Computed values

Formula	Symmetry	System	Method	Remark	Result	observed
Al2Ti5C3 MAX phase	-	N atom occupying a C lattice site (site 2 of 2), with 11.1% nitrogen	DFT-PBEsol	-	DOS within ~0.4 eV of EF 0.346 states/eV per atom	-
GaCo4Se8	F-43m, #216	-	DFT-PBEsol	-	DOS within ~0.4 eV of EF 0.596 states/eV per atom; Voigt–Reuss–Hill shear modulus 14.52 GPa; Hill-averaged Young's modulus 40.73 GPa; elastic modulus C11 92.82 GPa; elastic modulus C12 57.87 GPa; elastic modulus C44 12.83 GPa	-
Ti3S	Cmcm, #63	-	DFT-r2SCAN	-	DOS within ~0.4 eV of EF 0.736 states/eV per atom	-
GaNi2Ti	P4/mmm, #123	neutral Ti vacancy, 32-site supercell	HSE12s	-	DOS within ~0.4 eV of EF 0.491 states/eV per atom	-
Ga2PdY2	C2/m, #12	Zn atom occupying a Ga lattice site (4-fold site), with 25% zinc	DFT-r2SCAN	-	DOS within ~0.4 eV of EF 0.664 states/eV per atom	-
Al16Ir7Ti6	Fm-3m, #225	-	r²SCAN+SOC	doubtful	DOS within ~0.4 eV of EF 0.505 states/eV per atom	-
Al4AgNiCo2	C2/m, #12	Zn atom occupying a Co lattice site, 1/8 substitution	DFT-r2SCAN	-	DOS within ~0.4 eV of EF 0.313 states/eV per atom; spin polarization near EF -11.87 %; cell spin magnetic moment 6.184 μB; largest single-site spin moment (m_max) 1.031 μB	-
Cu4Y3Si4	C2/m, #12	Lu atom occupying an Y lattice site (12-fold site), 1/9 substitution	DFT-PBEsol	-	DOS within ~0.4 eV of EF 0.248 states/eV per atom	-
Hf5Te4	I4/m, #87	Na atom occupying a Hf lattice site (12-fold site), 1/15 substitution	vdW-DF3-opt2	-	DOS within ~0.4 eV of EF 0.575 states/eV per atom	-
PbSn3Nb2	Fdd2, #43	-	optB88-vdW	-	DOS within ~0.4 eV of EF 0.560 states/eV per atom	-
Sn2In3Au4Sb	P3m1, #156	neutral antisite Sn on the Au sublattice (next to 1 Au, 1 In and 6 Sn), 30-site supercell	r²SCAN-L	-	DOS within ~0.4 eV of EF 0.387 states/eV per atom	-
Cu2Al2Ti	R-3m, #166	-	GAM	-	DOS within ~0.4 eV of EF 0.670 states/eV per atom	-
GaNi14Cr	P4/mmm, #123	neutral Ni vacancy (site 1 of 5), 32-site supercell	r²SCAN+rVV10	-	DOS within ~0.4 eV of EF 1.049 states/eV per atom; spin polarization near EF -39.83 %; cell spin magnetic moment 20.43 μB; largest single-site spin moment (m_max) 2.547 μB	-
Al2AuPtCa	P4/nmm, #129	neutral interstitial N atom, 30-site supercell	DFT-HSE06	-	DOS within ~0.4 eV of EF 0.372 states/eV per atom	-
SnY4Mg3	R-3m, #166	Pb atom occupying a Mg lattice site (next to 3 Mg, 3 Sn and 8 Y), 1/12 substitution	OFR2	-	DOS within ~0.4 eV of EF 0.738 states/eV per atom	-
AgAuSr	Pnma, #62	Ca atom occupying a Sr lattice site, 1/8 substitution	AM05	-	DOS within ~0.4 eV of EF 0.350 states/eV per atom	-
PtTe2	P-3m1	Ti substituting for Pt, 25% Ti	DFT (LDA)	doubtful: the average over energy may be far from the value at the Fermi level itself, and can even change the other way	DOS within ~0.4 eV of EF 0.421 states/eV per atom	-
MgScCu2Ga2	P-3m1	neutral Mg vacancy, 36-atom cell	DFT-PBEsol	-	DOS within ~0.4 eV of EF 0.473 states/eV per atom	-
Sr8ZnBi5	I-4	neutral Sr interstitial, 28-atom cell	DFT-HSE06	doubtful: a label or description may not fit the structure that was computed	DOS within ~0.4 eV of EF 0.311 states/eV per atom	-
PdPtMg2	Cmmm, #65	neutral antisite Pd on the Pt sublattice, 32-site supercell	DFT-PBEsol	-	DOS within ~0.4 eV of EF 0.243 states/eV per atom	-
PdTe2	P-3m1	In substituting for Pd, 1 in 9	r²SCAN+rVV10	-	DOS within ~0.4 eV of EF 0.476 states/eV per atom	-
Au2VNb2	I4/mmm, #139	neutral antisite vanadium on the Au sublattice, 25-site supercell	DFT-HSE06	-	DOS within ~0.4 eV of EF 0.561 states/eV per atom	-
Pt4Ni4Nb3Ta	Pmm2, #25	-	MS-PBEl	-	DOS within ~0.4 eV of EF 0.654 states/eV per atom	-
Lu2Ru2O7	Fd-3m	-	DFT-HSE06	-	DOS within ~0.4 eV of EF 0.009 states/eV per atom; largest single-site spin moment (m_max) 1.419 μB	-
Sn2PtIrMn2	P-4m2, #115	-	optB88-vdW	-	DOS within ~0.4 eV of EF 0.776 states/eV per atom; spin polarization near EF -26.61 %; largest single-site spin moment (m_max) 3.578 μB	MnPt0.5Ir0.5Sn (alloy, cubic half-Heusler, F-43m): ordered moment = 3.17 μB (for Mn, 2 K, powder neutron diffraction)
ZnAgPd2	Fm-3m, #225	-	HISS	-	DOS within ~0.4 eV of EF 0.165 states/eV per atom	-
HfSnS2Te2	P3m1	As substituting for Te (site 4 of 4), 1 in 12	HISS	-	DOS within ~0.4 eV of EF 0.168 states/eV per atom	-
Ga2Ti6P	P-62m, #189	In atom occupying a Ga lattice site, 1/6 substitution	DFT-HSE06	-	DOS within ~0.4 eV of EF 0.610 states/eV per atom	-
Sn2Ge5C	Pm, #6	neutral interstitial H atom, 32-site supercell	DFT-PBEsol	-	DOS within ~0.4 eV of EF 0.211 states/eV per atom	-
In	I4/mmm	-	r²SCAN-L	-	DOS within ~0.4 eV of EF 0.472 states/eV per atom	-
ScRh2PtB	P4/mmm	neutral Rh-on-Pt antisite, 30-atom cell	r²SCAN+SOC	-	DOS within ~0.4 eV of EF 0.347 states/eV per atom	-
ordered ZrTe2.5S0.5	Pm, #6	-	DFT (LDA)	-	DOS within ~0.4 eV of EF 0.336 states/eV per atom; energy relative to the composition-weighted average of ZrS3 and ZrTe3 in their P21/m forms 28.49 meV atom⁻¹	-